First-principles data

DFT-PBE gives hexagonal Ru5Si3 (ruthenium silicide) [No. 193] a D(E) averaged from about 0.4 eV below to about 0.4 eV above E_F of 0.728 states/eV per atom.
DFT (r2SCAN) gives monoclinic PbGeSi4N8 [No. 6] a formation energy from the elements of -0.6 eV per atom.
DFT-PBE predicts that hexagonal intermetallic TiAl [No. 187] ((0001) biaxial strain, ε = +3%) has a lattice constant a of 2.966 Å, a cell length c of 4.555 Å, a D_calc of 3.582 g/cm³, a mean nearest-neighbour distance of 2.849 Å, a shortest Al–neighbor distance in the first coordination shell of 2.849 Å and a distance from Al to its farthest first-shell neighbor of 2.966 Å. In experiments on unstrained TiAl (P4/mmm), the density is 3.91 g/cm³.
PET-OMat-S (machine-learned potential) gives beta-tin Ge [I41/amd] (remark: without LO-TO splitting) a highest-frequency Γ mode without LO–TO splitting of 160 cm^-1. Experiment gives Ge (diamond cubic, Fd-3m) a highest zone-centre phonon of 300.5 cm⁻¹ (300 K, micro-Raman spectroscopy).
MACE-MPA-0 (machine-learned potential) predicts that tetragonal Y2Al3N5 (yttrium aluminum nitride) [No. 139] has a wavenumber of the lowest-lying optical phonon at the Brillouin zone centre (negative if imaginary) of -336.0 cm^-1.
DFT-PBEsol gives orthorhombic intermetallic Ni3Ag3GaBi [No. 25] (5 GPa) a distance from Ag to its farthest first-shell neighbor of 2.925 Å and a relative volume change of -4.961 %.
PW91 predicts that CoNiSi4 [R-3m] (-1.5% uniaxial strain along [0001]) has a D(E) averaged from about 0.2 eV below to about 0.2 eV above E_F of 0.202 states/eV per atom, a total energy per atom referenced to zero strain of 2.163 meV per atom and a longitudinal stress in uniaxial tension (+) or compression (−) of -3.723 GPa.
DFT-PBE gives hexagonal CoTe (cobalt telluride) [No. 194] ((0001) biaxial strain, ε = -0.75%) an average volume per atom of 17 Å³ per atom.